When Nb3V3S8 (space group Pm) is calculated with PBEsol, the density of electronic states g(E) within roughly 0.4 eV on either side of the Fermi level is 0.486 states/eV per atom.
We ran PBEsol on Mg2GeSiN4 (space group Pc) and found that its heat of formation is -1.00 eV/atom.
We ran rev-vdW-DF2 on HfSSe (space group P3m1) and found that its C33 is 39.28 GPa and its C44 is 11.59 GPa.
We ran WC on GeSb2Te4 (space group R-3m) ((0001) in-plane biaxial strain of -0.5%) and found that its theoretical band gap is 0.00 eV.
When Co3Ni4Cu3 (space group P3m1) ((0001) in-plane biaxial strain of +1%) is calculated with PBEsol, the theoretical band gap is 0.00 eV.
We ran LDA on KMgSb (space group P4/nmm) ((110) in-plane biaxial strain of -1.5%) and found that its effective mass of electrons is 0.27 m_e.
We ran PBEsol on Ni2GaBi (space group Pmc21) and found that its average volume per atom is 15.9 Å^3/atom.
We ran PBEsol on InSn (space group P63/mmc) and found that its average volume per atom is 28.3 Å^3/atom.
When BiSbO4 (space group Cmmm) (12 GPa) is calculated with SevenNet-l3i5+D3(BJ) (machine-learned potential), the lowest zone-center optical phonon frequency (negative if imaginary) is -71.55 cm^-1.
We ran PBE on SrNiO2 (space group Pnma) and found that its total magnetic moment per atom is 0.34 μB per atom.
When Cu2InScO4 (space group P-3m1) is calculated with LDA, the effective mass of electrons is 0.49 m_e.
We ran LDA on SnO2 (space group P3121) and found that its average volume per atom is 14.8 Å^3/atom. As measured, SnO2 (P42/mnm) has a volume of 11.97 Å³/atom (diffraction).
When MgCdZn2Si2O8 (space group C2) ((010) in-plane biaxial strain of -1%) is calculated with PBE0@PBE, the theoretical band gap is 5.15 eV.
When Li7TaO6 (space group R3) (uniaxial strain ε = -0.75% along [1-100]) is calculated with HSE06@PBE, the theoretical smallest valence-to-conduction band gap at the same k-point is 6.631 eV.
When H2HgGeO4 (space group Pmc21) is calculated with r2SCAN, the heat of formation is -1.09 eV/atom.
When a sheet of SnS2 is calculated with WC, the ionisation energy is 6.75 eV.
When CuInCl4 (space group P2/m) is calculated with LDA, the lowest zone-center optical phonon frequency (negative if imaginary) is -35.43 cm^-1.
When Co2GeSi (space group P4/mmm) is calculated with PBEsol, the free-carrier plasma energy in the c direction is 5.042 eV, the bulk resistivity × MFP, directional mean is 10.06 10⁻¹⁶ Ω m², the basal-plane ρλ is 10.38 10⁻¹⁶ Ω m² and the ρλ figure of merit for c-axis transport is 9.481 10⁻¹⁶ Ω m².
When Al2PAs (space group R3m) is calculated with SevenNet-l3i5 (machine-learned potential), the C44 is 30.84 GPa, the Poisson's ratio (Voigt–Reuss–Hill average) is 0.301, the empirical-model Hv is 5.381 GPa, the polycrystalline longitudinal elastic wave velocity v_l is 6.439 km/s, the transverse sound velocity v_t of the polycrystalline aggregate is 3.438 km/s and the Θ_D (elastic) is 408.0 K.
When SnPtS4 (space group P3m1) is calculated with PBE+D3(BJ), the average volume per atom is 20.5 Å^3/atom.
We ran AM05 on Rb2GeS3 (space group C2/m) (+3% biaxial strain in the (001) plane) and found that its ΔE vs. the undeformed cell is 4.989 meV/atom and its average in-plane stress (tensile positive) is 0.754 GPa.
When GeSi5N8 (space group Pm) (+6.75% shear deformation between [010] and [001]) is calculated with GFN1-xTB (tight binding), the orientationally averaged effective hole mass (harmonic average) is 1.857 m_e, the ΔE vs. the undeformed cell is 10.46 meV/atom and the shearing stress is 4.297 GPa.
We ran PBEsol on AuCuAl4 (space group I422) and found that its theoretical band gap is 0.00 eV.
When Mg2AgGe (space group F-43m) is calculated with rSCAN, the average volume per atom is 19.1 Å^3/atom.